Simulation summary

monoclinic RbIBr2 (C2/m)
functional: r²SCAN+rVV10
volumetric mass density: 4.03 g/cc
decomposition energy (negative if stable): 49 meV per atom
E_coh per atom: 2.35 eV atom⁻¹
measured: RbIBr2 (orthorhombic, Pnma): density 3.84 g/cm³

CaRh2O4 (P2/m)
functional: GW (G0W0 from r²SCAN)
calculated energy band gap: 2.63 eV

monoclinic BeK2O2 (P21/c)
functional: r²SCAN+rVV10
formation enthalpy: -2.05 eV atom⁻¹

trigonal ZrLi2Cl6 (P-31m)
functional: r²SCAN, of the electrons alone, at long wavelengths
birefringence Δn: 0.021
refractive index (RI): 1.861

tetragonal AgRbSe (P4/nmm)
functional: DFT (r2SCAN)
mean atomic volume: 28.3 A^3/atom

tetragonal ThCa2S3 (P4/nmm)
functional: DFT (r2SCAN)
photon-energy span of the optically clear window above the lowest-lying plasmon mode: 0.00 eV
photon-energy span of the hyperbolic band: 0.85 eV
C*ab: 19
L* value: 50
a* (redness/greenness): 15
colour coordinate b*: 12

Sc3Be8Si2P6 (P-3m1)
functional: DFT (r2SCAN)
formation enthalpy: -0.57 eV atom⁻¹

rhombohedral Sn2Pt3Se6 (R3m)
functional: HSE06 with spin-orbit coupling
overall proportion of CBM spin polarization along one axis from HSE06: 35 %
Eg^dir − Eg (HSE06+SOC): 0.44 eV
valence-band-edge valley splitting calculated with HSE06: 0.000 meV

trigonal CuRhH2 (P3m1)
functional: DFT (r2SCAN)
volumetric mass density: 8.54 g/cc
decomposition energy (negative if stable): 54 meV per atom
E_coh per atom: 3.47 eV atom⁻¹
N(EF): 0.28 per eV per atom

GaTeI (Pnnm)
functional: r²SCAN+D4
minimum energy spacing between the highest and second-highest valence bands near the band edge: 0.00 eV
minimum eigenvalue of the hole effective-mass tensor: 0.36 m_0
VB1–VB2 splitting at the VBM: 0.00 eV
mean in-plane effective mass of holes mh*: 0.58 m_0
energy of the lowest opposite-spin conduction state above the conduction band minimum: 0.00 eV
absolute VBM offset between spin channels: 0.00 eV

monoclinic ZrTe2Se (P21/m)
functional: r²SCAN+D4
volumetric mass density: 6.21 g/cc
decomposition energy (negative if stable): 46 meV per atom
N(EF): 0.12 per eV per atom

LiCl (P63mc)
functional: DFT (r2SCAN)
static dielectric constant ε0: 4.4
measured: LiCl (NaCl type, Fm-3m): static permittivity 11.05

tetragonal MgPo6Te2 (P4/nmm)
functional: DFT (r2SCAN)
magnetic moment: 0.00 μ_B/atom

tetragonal La2CaTe4 (I-42d)
functional: r²SCAN+rVV10
pressure derivative of the average refractive index (dn/dP): 28.72 10⁻³ per GPa
max. stress optical coefficient (SOC): 19.9 per TPa
maximum acousto-optic figure of merit M2 for longitudinal waves: 65.14 10⁻¹⁵ s³/kg
largest Brillouin scattering figure of merit n⁷p²/ρv: 1855 10⁻⁹ m² s/kg

Rb2NiH4 (I4/mmm)
functional: the Bethe-Salpeter equation (on r²SCAN's bands)
Bethe-Salpeter binding energy Eb of the first singlet exciton: 1.440 eV
E(first bright exciton) − E(S1): 0.000 meV
total oscillator strength f_tot of the first bright exciton: 0.29 per nm³
lowest bright exciton oscillator strength for optimally polarised light: 0.4 per nm³
energy of the lowest singlet exciton relative to the lowest triplet: 706.8 meV

tetragonal Ga3Co (P42/mnm)
functional: DFT (r2SCAN)
mean atomic volume: 15.3 A^3/atom
measured: volume 15.64 Å³/atom (diffraction)

cubic TcSi (Pm-3m)
functional: DFT (PBEsol)
formation enthalpy: -0.51 eV atom⁻¹

orthorhombic CdHSI (Pmn21)
functional: DD-r²SCANH with spin-orbit coupling
minimum direct energy gap less the fundamental gap with the dielectric-dependent hybrid DD-r²SCANH: 0.14 eV

cubic Cr3As (Pm-3n)
functional: DFT (r2SCAN)
magnetic moment: 0.00 μ_B/atom

trigonal MgRa2F6 (P-3m1)
functional: DFT (r2SCAN)
ε∞: 2.49
lowest optical phonon frequency at Γ: 81 1/cm
highest Γ-point phonon frequency including LO–TO splitting: 507 1/cm

KPtSi (Pnma)
functional: r²SCAN+rVV10
magnetic moment: 0.00 μ_B/atom

cubic InMgF3 (Pm-3m)
functional: DFT (r2SCAN)
formation enthalpy: -2.96 eV atom⁻¹

Mg3Pd4Pb (Im-3m)
functional: DFT (r2SCAN)
volumetric mass density: 8.74 g/cc
decomposition energy (negative if stable): 24 meV per atom
E_coh per atom: 3.63 eV atom⁻¹
N(EF): 0.34 per eV per atom

rhombohedral BeNa2Rb2P2 (R-3m), gap: HSE06, wavelength: 589, thickness: 500
functional: an independent-particle absorption spectrum (r²SCAN, shifted to HSE06's gap)
calculated optical absorption edge minus bandgap: 0.83 eV
polarization-dependent absorption edge shift: 0.46 eV
α at λ = 589 nm: 0.28 per μm
theoretical maximum solar cell efficiency for a film 500 nm thick: 12.5 %

hexagonal TaBiSe2 (P-6m2)
functional: DFT (r2SCAN)
volumetric mass density: 9.37 g/cc
E_coh per atom: 4.48 eV atom⁻¹
N(EF): 0.284 per eV per atom

InPo (Fm-3m)
functional: DFT (r2SCAN)
formation enthalpy: -0.25 eV atom⁻¹

hexagonal ZrPbS2 (P63/mmc)
functional: DFT (PBEsol)
square-wire resistivity ρ (w = 8 nm, T = 300 K): 49.6 μΩ cm

orthorhombic Cd2PtSr (Cmcm)
functional: r²SCAN, for the best-conducting or the mean polarisation
lowest plasmon energy (best-conducting or mean polarization): 8.28 eV

orthorhombic Al3PS3 (Pmm2)
functional: optB86b-vdW
mean atomic volume: 21.4 A^3/atom

MoTc3AlB4 (Pmm2)
functional: DFT (r2SCAN)
calculated energy band gap: 0.00 eV

monoclinic Ca2P2Se6 (P21/c), gap: HSE06, wavelength: 589, thickness: 500
functional: r²SCAN with spin-orbit coupling, by independent particles and with the shift to HSE06's gap, at 589 nm
refractive index n at 589 nm with SOC (below the direct band gap): 2.67
SOC-included birefringence at 589 nm (if the photon energy is less than the direct gap): 0.093

tetragonal BeSi2As2 (I41/amd)
functional: PET-OMat, quasi-harmonic to first order (on a structure that the potential relaxed and DFT didn't)
αL (directional avg., 300 K, ML potential): 4.0 ppm/°C
mean linear thermal expansion coefficient from 300 to 1000 K predicted by a machine-learning potential: 5.2 ppm/°C
MLIP-predicted mode-averaged Gruneisen parameter at T = 300 K: 0.51
linear thermal expansion coefficient along the a axis at 300 K from a machine-learning potential: 2.7 ppm/°C
b-axis CTE at 300 K (ML potential): 2.7 ppm/°C
thermal expansion coefficient along the c axis at 300 K from a machine-learned potential: 6.4 ppm/°C